Computed values

B2 NiAl by PBEsol (remark: without LO-TO splitting) => highest zone-center phonon 304 cm⁻¹
tetragonal perovskite BaTiO₃, -0.5% uniaxial deformation along [001] by MACE-MPA-0 (machine-learned potential) => volume 13.4 Å³ per atom; vs experiment: unstrained BaTiO3 (P4mm): volume 12.86 Å³/atom (diffraction)
cubic diamond (C) by HSE03 => calculated smallest direct gap 6.776 eV; vs experiment: smallest direct gap 7.35 eV (diamond)
stishovite (SiO2) (space group P42/mnm), at 9 GPa by BKS (force field) => volume 7.5 Å³ per atom; vs experiment: SiO2 (P42/mnm) at ambient pressure: volume 7.75 Å³/atom (diffraction)
Fe₃Ni (space group Pm-3m, no. 221), lattice parameters set to Fe₃Pt values by MACE-MPA-0 (machine-learned potential) => bulk modulus 105 GPa
InGaAl2N4 (space group P-6m2), at 8 GPa by PBE+D3(BJ)-ATM => volume 11.2 Å³ per atom
SnF₂Br₂ (space group Cmmm, no. 65), biaxial ε_∥ = +2.4%, (010) plane by r2SCAN+D3(BJ) (remark: doubtful) => hole mass (harmonic mean over directions) 4.151 m_e, energy relative to the unstrained cell 11.55 meV/atom
chalcopyrite CuGaTe₂, +1.6% equibiaxial strain in (001), other strain components zero by r2SCAN+D3(BJ)-ATM => energy relative to the unstrained cell 5.067 meV/atom, mean in-plane stress, positive in tension 1.842 GPa
HfTa₂Nb₂N₅ (space group I4mm, no. 107), biaxial ε_∥ = -0.75%, (001) plane by PBE => volume 10.9 Å³ per atom
GaTe, 2D slab by PBEsol => mean in-plane Young's modulus of the sheet 58.67 N/m
CuIn₂GeO₆ (space group P-6m2, no. 187), biaxial ε_∥ = -1.5%, (11-20) plane by LDA => strain normal to the (11-20) plane 3.857 %
cubic SrTiO₃ (space group Pm-3m, no. 221), lattice parameters set to BaTiO₃ values by MACE-MPA-0+D3(BJ) (machine-learned potential) => lowest optical phonon at the zone centre (negative if imaginary) -211.4 cm⁻¹
WC-type MoN by PBE (remark: without LO-TO splitting) => highest zone-center phonon 487 cm⁻¹
α-MnTe (space group P6₃/mmc, no. 194), biaxial ε_∥ = -1%, (0001) plane by SCAN => calculated band gap 0.53 eV; vs experiment: MnTe (P63/mmc): band gap 1.3 eV (roughly, an indirect gap, at liquid-helium temperature, on a bulk sample)
CuO2 (space group Fd-3m) by MACE-MPA-0 (machine-learned potential) => formation energy -0.23 eV per atom
WO2, sheet by PBE => electron affinity 4.97 eV
Hf₃GeO₈ (space group P-4m2, no. 115), 12 GPa by RPBE => calculated band gap 1.35 eV
Pt₂AgZn (space group P4/mmm, no. 123) by PBE => elastic Debye temperature 245.0 K
L12 Au₃Ni by EAM (force field) (remark: without LO-TO splitting) => highest zone-center phonon 156 cm⁻¹
GeSO3 (space group P21/m) by LDA => electron effective mass 0.78 electron masses
Na4Br3Cl (space group Pm-3m) by PBEsol => calculated smallest direct gap 4.256 eV
AlSb (space group F-43m), +3% biaxial strain in the (001) plane, other dimensions held by GW (G₀W₀@PBE) => calculated band gap 1.50 eV; vs experiment: unstrained AlSb (F-43m): band gap 1.65 eV (indirect)
ScAlO₃ (space group R32, no. 155), R32 ordering, 75% unlike pairs by rigid-ion Morse (force field) => volume 10.1 Å³ per atom; vs experiment: ScAlO3 (Pnma): volume 9.30 Å³/atom (283 K, diffraction)
Nb2SSe2Te (space group P3m1), P3m1 order with 8% unlike pairs by r2SCAN+D3(BJ) => volume 22.6 Å³ per atom